{"formula": "Ga₃N₂As", "sg": "#186", "xc": "PET-OMAD-S (machine-learned potential)", "V/N [Å^3/atom]": 15}
{"formula": "Zr3IrCuNiAl3", "sg": "P-6", "xc": "TPSS", "V/N [Å^3/atom]": 17}
{"formula": "SnSiGe2", "sg": "Pmm2", "case": "-0.8% uniaxial strain along [100]", "xc": "GGA-PBEsol", "V/N [Å^3/atom]": 25}
{"formula": "Cd₃Hg₂S₄Te", "sg": "#44", "xc": "Stillinger-Weber (force field)", "V/N [Å^3/atom]": 27}
{"formula": "Sr₃AsBr₃", "sg": "#221", "xc": "r²SCAN", "V/N [Å^3/atom]": 35}
{"formula": "In₅P₃As₂", "sg": "#5", "xc": "r²SCAN", "V/N [Å^3/atom]": 27}
{"formula": "In₄Al₂NSb₃As₂", "sg": "#6", "xc": "HSE", "V/N [Å^3/atom]": 27}
{"formula": "Y4Ge2N", "sg": "I4/mmm", "xc": "r²SCAN", "V/N [Å^3/atom]": 23}
{"formula": "Au₃In", "sg": "#59", "case": "uniaxial strain ε = -1% along [001]", "xc": "r²SCAN", "V/N [Å^3/atom]": 18, "measured": "unstrained Au3In (Pmmn): volume 17.98 Å³/atom (diffraction)"}
{"formula": "ScSb₂Se₂S₂Br", "sg": "#12", "xc": "GGA-PBEsol", "V/N [Å^3/atom]": 24}
{"formula": "Ru₇Al", "sg": "#225", "xc": "PET-OMat-S (machine-learned potential)", "V/N [Å^3/atom]": 14}
{"formula": "La₄Au₂Zn₃Ag₃", "sg": "#42", "xc": "r²SCAN", "V/N [Å^3/atom]": 24}
{"formula": "scandium vanadate", "sg": "#13", "case": "under 3 GPa", "xc": "r²SCAN", "V/N [Å^3/atom]": 10, "measured": "ScVO4 (I41/amd) at ambient pressure: volume 11.72 Å³/atom (diffraction)"}
{"formula": "Zr3Sc3Ru2Pd4", "sg": "I4/mmm", "xc": "GGA-PBEsol", "V/N [Å^3/atom]": 17}
{"formula": "Li₂InBiCl₆", "sg": "#148", "xc": "SevenNet-l3i5 (machine-learned potential)", "V/N [Å^3/atom]": 30}
{"formula": "ScGaAlN₃", "sg": "#107", "case": "+3% biaxial strain parallel to (110)", "xc": "PET-MAD-S 1.6+D3(BJ) (machine-learned potential)", "V/N [Å^3/atom]": 10}
{"formula": "SrN₃F", "sg": "#11", "xc": "vdW-DF-cx", "V/N [Å^3/atom]": 14}
{"formula": "titanium dioxide-II", "sg": "#60", "xc": "r²SCAN", "remark": "doubtful: two programs disagree under PBEsol", "V/N [Å^3/atom]": 10, "measured": "TiO2 (P42/mnm): volume 10.41 Å³/atom (diffraction)"}
{"formula": "half-Heusler TiPtGe", "sg": "#216", "case": "+1.5% biaxial strain parallel to (110)", "xc": "MACE-MPA-0 (machine-learned potential)", "V/N [Å^3/atom]": 18}
{"formula": "HfZrSnS₆", "sg": "#8", "case": "+1% biaxial strain parallel to (001)", "xc": "rVV10", "V/N [Å^3/atom]": 24}
{"formula": "RbMgBi", "sg": "#129", "xc": "PBEsol+D3", "V/N [Å^3/atom]": 34}
{"formula": "SrPdZnGa", "sg": "#8", "xc": "GGA-PBEsol", "remark": "doubtful: it relaxed to a cell whose proportions differ from the given one's by over 8%", "V/N [Å^3/atom]": 22}
{"formula": "SrMgCdN₂", "sg": "#107", "xc": "GGA-PBEsol", "V/N [Å^3/atom]": 17}
{"formula": "RhAgCu4", "sg": "F-43m", "xc": "GGA-PBEsol", "V/N [Å^3/atom]": 13}